Computed values

crystal, space group, functional, result, experiment
fcc Ir, Fm-3m, PBE, unit cell dimension a 3.873 Å; density ρ 21.97 g/cm3; average nearest-neighbor distance 2.739 Å; minimum nearest-neighbour distance for Ir 2.739 Å, "a = 3.839 Å, density = 22.65 g/cm³ (fcc, 0 K)"
ordered In0.5Ga0.5Te, P-6m2, PBE+D3(BJ), G_VRH 15.22 GPa; E_Hill 38.01 GPa; C11 60.72 GPa; C12 17.76 GPa; C13 10.36 GPa; C33 37.16 GPa, -